formula; space group; case; functional; remark; result; experimental value
NbP; I41md; (110) surface, 5.9 Å film; PBE; -; surface energy 2.16 J/m²; -
Ni2TlSe2; I4/mmm; (101) surface, 3.7 Å film; r²SCAN; -; work function 4.55 eV; -
TiTaGe2Si2; C2; (100) face, 6.4 Å film; PBE; -; density of states within about 0.2 eV of the Fermi level 0.538 states/eV per atom; -
Zr2WTiSe8; P2/m; ultrathin sheet, 1 layer; vdW-DF-cx; -; density of states within about 0.2 eV of the Fermi level 0.555 states/eV per atom; -
Ti2Rh; I4/mcm; Ag(Rh), 25% Ag; PBEsol; -; density of states within about 0.4 eV of the Fermi level 1.536 states/eV per atom; -
chalcopyrite magnesium silicon nitride; -; (110) face, 9.8 Å film; LDA; -; electron affinity 2.85 eV; -
gallium(II) sulfide; R-3m; ultrathin sheet, 1 layer; PBE+D3(BJ); -; ionization potential 6.23 eV; GaS (P63/mmc): ionisation energy = 6.5 eV
WTaSe3Te; P3m1; -; PBE+D3(BJ); -; "lattice constant a 3.399 Å; lattice constant c 13.00 Å"; -
Ta2NbC3; P-3m1; Sn(Nb), 1 in 4; r²SCAN; -; "lattice constant a 3.176 Å; lattice constant c 7.767 Å; mean distance from the doped site to its 6 nearest neighbours 2.270 Å; change in volume per atom 1.378 %"; -
BiSbSeTe2; C2/m; ultrathin sheet, 1 layer; HSE06@PBE; -; ionization potential 5.26 eV; -
WSSe; -; ultrathin sheet; PBEsol; doubtful; electron affinity 3.97 eV; -
δ′-dititanium nitride; -; (001) face, 11.1 Å film; PBE; -; surface energy 1.88 J/m²; -
ordered GaP0.75As0.25; Amm2; Ge(Ga) (next to 2 As and 2 P), 1 in 16; PBEsol; -; substitution energy 1.46 eV; -
BiSb5Te9; Cm; ultrathin sheet, 1 layer; LDA; -; electron affinity 4.58 eV; -
Fe2CoCu; Pmmm; (110) surface, 8.3 Å film; PET-OMat-S (machine-learned potential); -; surface energy 1.97 J/m²; -
wurtzite aluminum phosphide; -; (11-20) face, 17.4 Å film; PET-OMat-S (machine-learned potential); -; surface energy 0.80 J/m²; -
AgSi4; Fmmm; -; PBEsol; -; density of states at the Fermi level 0.297 states/eV per atom; -
TaW2Mo2C5; P3m1; Mn(W) (site 1 of 2), 25% Mn; PBEsol; -; density of states within about 0.4 eV of the Fermi level 0.345 states/eV per atom; -
rocksalt yttrium nitride; -; (001) face, 7.3 Å film; HSE06@PBE; -; calculated smallest direct gap 1.439 eV; bulk YN (Fm-3m): smallest direct gap = 1.45 eV (powder, optical absorption edge)
ordered Cd0.75Hg0.25Te0.25S0.75; Cm; -; SevenNet-l3i5 (machine-learned potential); -; energy of formation -0.45 eV per atom; -
ZrScAg3Hg3; Pm; -; PBEsol; -; energy of formation -0.23 eV per atom; -
ordered Hf0.5Ti0.5O2; P2_12_12; (010) face, 10.1 Å film; rev-vdW-DF2; -; ionization potential 7.00 eV; -
magnesium metasilicate; C2/m; (100) face, 12.6 Å film; LAK; doubtful: it includes the strain energy of another functional's geometry; surface energy 0.37 J/m²; -
VMoW2O10; Cm; -; SCAN; doubtful: it includes the strain energy of another functional's geometry; energy of formation -2.26 eV per atom; -